First-principles data

tetragonal perovskite PbVO3, double counting: following, kelvin: 600 by PBEsol+DMFT at 600 K, paramagnetic → paramagnet's gap by DMFT 0.5 eV, paramagnet's largest lasting local moment along one axis by DMFT 1.0 μB, largest instantaneous local moment along one axis by DMFT 1.58 μB
TlAl2TeBr5 in P-1, #2 by HSEsol → energy of formation -1.08 eV per atom
Li2MnF5 in C2/c, #15 by PBE → volume 11.2 Å³ per atom [experiment: volume = 10.62 Å³/atom (diffraction)]
LaMgO in P4/nmm, #129 by vdW-DF3-opt2 → energy of formation -1.92 eV per atom
CsAg2F7 in C2/c, #15 by r²SCAN → energy of formation -1.61 eV per atom
LiMgPS4 in I-4 by HSE06 → calculated least direct gap 4.08 eV
Sc2AgAl in Fm-3m, #225 by PBE → density 4.62 g/cm³, energy above competing phases 6 meV/atom, cohesive energy 3.91 eV/atom, states at Fermi level 0.74 per eV per atom
YBiV2O8 in I-4m2 by r²SCAN → electronic permittivity by r2SCAN 4.66
CsNaTiO3 in Cmcm, #63 by r2SCAN+rVV10 → shear modulus 29 GPa, Young's modulus 77 GPa
KBC7 in R-3m, #166 by r²SCAN → energy of formation -0.12 eV per atom
N3Cl in Cmc21, #36 by r2SCAN+D4 → net moment 0.00 μB per atom
ordered AgGa0.5Al0.5Te2 in I-4, #82 by r2SCAN+rVV10 → density 5.65 g/cm³, energy above competing phases 1 meV/atom, cohesive energy 3.24 eV/atom
LuOCl in P4/nmm, #129 by r2SCAN, harmonic → lowest optical phonon at Γ (negative if imaginary) by r2SCAN 84 cm⁻¹, highest phonon at Γ without the LO shift by r2SCAN 569 cm⁻¹, lowest phonon among the waves that double the cell (negative if imaginary) by r2SCAN 28 cm⁻¹, most imaginary phonon (negative, or 0 if there is none) by r2SCAN -30 cm⁻¹, top of the phonon spectrum by r2SCAN 642 cm⁻¹
CdRh2O4 in Fd-3m, #227 by r²SCAN → calculated band gap 1.25 eV
PdGeF8 in C2, #5 by r²SCAN → net moment 0.00 μB per atom
Li3BaCd in Fmm2, #42 by r²SCAN → density 3.18 g/cm³, energy above competing phases 22 meV/atom, cohesive energy 1.69 eV/atom, states at Fermi level 0.51 per eV per atom
Li2ZrBr4Cl2 in Cc, #9 by r²SCAN → energy of formation -1.82 eV per atom
ordered Cs0.5Rb0.5PbF3 in Pmc21, #26 by r2SCAN+rVV10 → net moment 0.00 μB per atom
RbNiBr3 in Pm-3m, #221 by r2SCAN+rVV10 → net moment 0.00 μB per atom
LiScTi2O6 in R3, #146 by r²SCAN → energy of formation -3.33 eV per atom
BaLa2FeO5 in I4/mcm, #140 by PBE → volume 15.6 Å³ per atom
Mg2Ru3PdSn2 in P-4m2 by r²SCAN → density 9.19 g/cm³, cohesive energy 4.41 eV/atom, states at Fermi level 0.549 per eV per atom
magnesite (MgCO3) in R-3c, #167 by r²SCAN → net moment 0.00 μB per atom
Fe2TiS4 in C2/m, #12 by r²SCAN → largest atomic moment 3.40 μB, magnetisation 0.00 T, lead of parallel spins over the best other order -71 meV per magnetic atom